- Cs2AuH5 (I4mm): r2SCAN meta-GGA highest lattice vibrational frequency 2076 cm^-1, average phonon frequency ⟨ω⟩ 639 cm^-1, Debye temperature from the mean phonon frequency 1225 K, maximum phonon gap 693 cm^-1, zero-point energy (ZPE) 118.7 meV/atom, specific isochoric heat capacity cv at T = 298 K 0.253 J g⁻¹ K⁻¹
- GeSi2O6 (C2/c, No. 15): r2SCAN meta-GGA highest lattice vibrational frequency 1216 cm^-1, frequency of the uppermost LO branch as q → 0 1216 cm^-1, average phonon frequency ⟨ω⟩ 520 cm^-1, Debye temperature from the mean phonon frequency 997 K, maximum phonon gap 176 cm^-1, zero-point energy (ZPE) 96.7 meV/atom
- GeAsS (Pnna, No. 52): r²SCAN+rVV10 highest lattice vibrational frequency 416 cm^-1, average phonon frequency ⟨ω⟩ 204 cm^-1, Debye temperature from the mean phonon frequency 392 K, maximum phonon gap 61 cm^-1, zero-point energy (ZPE) 38.0 meV/atom, specific isochoric heat capacity cv at T = 298 K 0.377 J g⁻¹ K⁻¹
- Ba3Tm4O9 (R32, No. 155): r2SCAN meta-GGA highest lattice vibrational frequency 694 cm^-1, frequency of the uppermost LO branch as q → 0 694 cm^-1, average phonon frequency ⟨ω⟩ 255 cm^-1, Debye temperature from the mean phonon frequency 490 K, maximum phonon gap 0 cm^-1, zero-point energy (ZPE) 47.5 meV/atom
- Mg2Al17 (R-3m, No. 166): r2SCAN meta-GGA highest lattice vibrational frequency 449 cm^-1, average phonon frequency ⟨ω⟩ 206 cm^-1, Debye temperature from the mean phonon frequency 395 K, maximum phonon gap 0 cm^-1, zero-point energy (ZPE) 38.3 meV/atom, specific isochoric heat capacity cv at T = 298 K 0.850 J g⁻¹ K⁻¹
- LaAgO3 (Pbcm, No. 57): r2SCAN meta-GGA highest lattice vibrational frequency 648 cm^-1, frequency of the uppermost LO branch as q → 0 648 cm^-1, average phonon frequency ⟨ω⟩ 302 cm^-1, Debye temperature from the mean phonon frequency 580 K, maximum phonon gap 49 cm^-1, zero-point energy (ZPE) 56.2 meV/atom
- CaTe2O5 (P2_1/c, No. 14): r2SCAN meta-GGA highest lattice vibrational frequency 802 cm^-1, average phonon frequency ⟨ω⟩ 330 cm^-1, Debye temperature from the mean phonon frequency 633 K, maximum phonon gap 38 cm^-1, zero-point energy (ZPE) 61.3 meV/atom, specific isochoric heat capacity cv at T = 298 K 0.417 J g⁻¹ K⁻¹
- MnSO3 (R-3, No. 148): r²SCAN+U highest lattice vibrational frequency 986 cm^-1, frequency of the uppermost LO branch as q → 0 986 cm^-1, average phonon frequency ⟨ω⟩ 404 cm^-1, Debye temperature from the mean phonon frequency 775 K, maximum phonon gap 206 cm^-1, zero-point energy (ZPE) 75.1 meV/atom
- SrRh2 (Fd-3m): r2SCAN meta-GGA highest lattice vibrational frequency 216 cm^-1, average phonon frequency ⟨ω⟩ 121 cm^-1, Debye temperature from the mean phonon frequency 233 K, maximum phonon gap 0 cm^-1, zero-point energy (ZPE) 22.6 meV/atom, specific isochoric heat capacity cv at T = 298 K 0.247 J g⁻¹ K⁻¹ [experiment: Debye temperature 250 K (cubic Laves phase C15 (MgCu2 type), ceramic, calorimetric, specific heat)]
- InAlCrF6 (C2, No. 5): r²SCAN+U highest lattice vibrational frequency 649 cm^-1, frequency of the uppermost LO branch as q → 0 649 cm^-1, average phonon frequency ⟨ω⟩ 280 cm^-1, Debye temperature from the mean phonon frequency 537 K, maximum phonon gap 22 cm^-1, zero-point energy (ZPE) 52.1 meV/atom
- La2ZnFeO6 (R-3, No. 148): r²SCAN+U (remark: may be too low, without LO-TO splitting) highest lattice vibrational frequency 627 cm^-1
- Bi2(SeO3)3 (P2_1/c, No. 14): r2SCAN meta-GGA highest lattice vibrational frequency 826 cm^-1, frequency of the uppermost LO branch as q → 0 822 cm^-1, average phonon frequency ⟨ω⟩ 325 cm^-1, Debye temperature from the mean phonon frequency 624 K, maximum phonon gap 125 cm^-1, zero-point energy (ZPE) 60.5 meV/atom
- Y2CSe (R3m, No. 160): r2SCAN meta-GGA highest lattice vibrational frequency 544 cm^-1, frequency of the uppermost LO branch as q → 0 539 cm^-1, average phonon frequency ⟨ω⟩ 216 cm^-1, Debye temperature from the mean phonon frequency 415 K, maximum phonon gap 19 cm^-1, zero-point energy (ZPE) 40.2 meV/atom
- NaClO2·3H2O (P-1, No. 2): r²SCAN+rVV10 highest lattice vibrational frequency 3641 cm^-1, frequency of the uppermost LO branch as q → 0 3641 cm^-1, average phonon frequency ⟨ω⟩ 959 cm^-1, Debye temperature from the mean phonon frequency 1840 K, maximum phonon gap 1603 cm^-1, zero-point energy (ZPE) 178.4 meV/atom
- CaYAgSe3 (P2_1/m, No. 11): r2SCAN meta-GGA highest lattice vibrational frequency 233 cm^-1, frequency of the uppermost LO branch as q → 0 233 cm^-1, average phonon frequency ⟨ω⟩ 127 cm^-1, Debye temperature from the mean phonon frequency 244 K, maximum phonon gap 0 cm^-1, zero-point energy (ZPE) 23.7 meV/atom
- Ruddlesden–Popper Sr3Ru2O7 (Ccce, No. 68): r2SCAN meta-GGA (remark: may be too low, without LO-TO splitting) highest lattice vibrational frequency 654 cm^-1
- CsFe3(SeO3)2F6 (P-3m1, No. 164): r²SCAN+U highest lattice vibrational frequency 840 cm^-1, frequency of the uppermost LO branch as q → 0 840 cm^-1, average phonon frequency ⟨ω⟩ 314 cm^-1, Debye temperature from the mean phonon frequency 603 K, maximum phonon gap 56 cm^-1, zero-point energy (ZPE) 58.5 meV/atom
- EuGa2As2O7 (R32): r2SCAN meta-GGA highest lattice vibrational frequency 981 cm^-1, frequency of the uppermost LO branch as q → 0 981 cm^-1, average phonon frequency ⟨ω⟩ 343 cm^-1, Debye temperature from the mean phonon frequency 657 K, maximum phonon gap 201 cm^-1, zero-point energy (ZPE) 63.7 meV/atom
- KSnAsS5 (Pbam, No. 55): r²SCAN+rVV10 highest lattice vibrational frequency 515 cm^-1, average phonon frequency ⟨ω⟩ 198 cm^-1, Debye temperature from the mean phonon frequency 380 K, maximum phonon gap 129 cm^-1, zero-point energy (ZPE) 36.8 meV/atom, specific isochoric heat capacity cv at T = 298 K 0.461 J g⁻¹ K⁻¹
- MnSnTe2 (R-3m, No. 166): r²SCAN+rVV10 (remark: may be too low, without LO-TO splitting) highest lattice vibrational frequency 164 cm^-1
- ThAgPO (P4/nmm): r2SCAN meta-GGA (remark: may be too low, without LO-TO splitting) highest lattice vibrational frequency 563 cm^-1
- Hf3TiN4 (R-3m, No. 166): r2SCAN meta-GGA highest lattice vibrational frequency 548 cm^-1, average phonon frequency ⟨ω⟩ 331 cm^-1, Debye temperature from the mean phonon frequency 636 K, maximum phonon gap 218 cm^-1, zero-point energy (ZPE) 61.6 meV/atom, specific isochoric heat capacity cv at T = 298 K 0.245 J g⁻¹ K⁻¹
- In4SbAs3 (P-43m): r²SCAN+rVV10 (remark: may be too low, without LO-TO splitting) highest lattice vibrational frequency 219 cm^-1
- Gd2ZnTiO6 (P21/c): r2SCAN meta-GGA highest lattice vibrational frequency 689 cm^-1, average phonon frequency ⟨ω⟩ 319 cm^-1, Debye temperature from the mean phonon frequency 611 K, maximum phonon gap 25 cm^-1, zero-point energy (ZPE) 59.2 meV/atom, specific isochoric heat capacity cv at T = 298 K 0.382 J g⁻¹ K⁻¹
- Sr2(O2)F2 (C2/m): r2SCAN meta-GGA highest lattice vibrational frequency 903 cm^-1, average phonon frequency ⟨ω⟩ 251 cm^-1, Debye temperature from the mean phonon frequency 482 K, maximum phonon gap 481 cm^-1, zero-point energy (ZPE) 46.7 meV/atom, specific isochoric heat capacity cv at T = 298 K 0.532 J g⁻¹ K⁻¹
- epsilon-Ag3Sn (Pmmn, No. 59): r2SCAN meta-GGA highest lattice vibrational frequency 154 cm^-1, average phonon frequency ⟨ω⟩ 91 cm^-1, Debye temperature from the mean phonon frequency 174 K, maximum phonon gap 0 cm^-1, zero-point energy (ZPE) 16.8 meV/atom, specific isochoric heat capacity cv at T = 298 K 0.222 J g⁻¹ K⁻¹
- LiSr3NbO6 (R-3c, No. 167): r2SCAN meta-GGA highest lattice vibrational frequency 733 cm^-1, average phonon frequency ⟨ω⟩ 283 cm^-1, Debye temperature from the mean phonon frequency 543 K, maximum phonon gap 40 cm^-1, zero-point energy (ZPE) 52.6 meV/atom, specific isochoric heat capacity cv at T = 298 K 0.498 J g⁻¹ K⁻¹
- MoO3 (R3c, No. 161): r2SCAN meta-GGA highest lattice vibrational frequency 1021 cm^-1, average phonon frequency ⟨ω⟩ 408 cm^-1, Debye temperature from the mean phonon frequency 782 K, maximum phonon gap 256 cm^-1, zero-point energy (ZPE) 75.9 meV/atom, specific isochoric heat capacity cv at T = 298 K 0.500 J g⁻¹ K⁻¹ [experiment: MoO3 (Pnma): Debye temperature 340 K (calorimetric, specific heat)]
- Mn2Co21B6 (Fm-3m, No. 225): r2SCAN meta-GGA highest lattice vibrational frequency 571 cm^-1, average phonon frequency ⟨ω⟩ 267 cm^-1, Debye temperature from the mean phonon frequency 512 K, maximum phonon gap 115 cm^-1, zero-point energy (ZPE) 49.6 meV/atom, specific isochoric heat capacity cv at T = 298 K 0.438 J g⁻¹ K⁻¹
- ZrFe4P2 (P4_2/mnm, No. 136): r2SCAN meta-GGA highest lattice vibrational frequency 432 cm^-1, average phonon frequency ⟨ω⟩ 228 cm^-1, Debye temperature from the mean phonon frequency 437 K, maximum phonon gap 12 cm^-1, zero-point energy (ZPE) 42.4 meV/atom, specific isochoric heat capacity cv at T = 298 K 0.414 J g⁻¹ K⁻¹
- Sr2NF (R-3m): r2SCAN meta-GGA highest lattice vibrational frequency 482 cm^-1, frequency of the uppermost LO branch as q → 0 481 cm^-1, average phonon frequency ⟨ω⟩ 196 cm^-1, Debye temperature from the mean phonon frequency 375 K, maximum phonon gap 0 cm^-1, zero-point energy (ZPE) 36.4 meV/atom
- Mn2PS6 (P-31m): r²SCAN+rVV10 (remark: may be too low, without LO-TO splitting) highest lattice vibrational frequency 434 cm^-1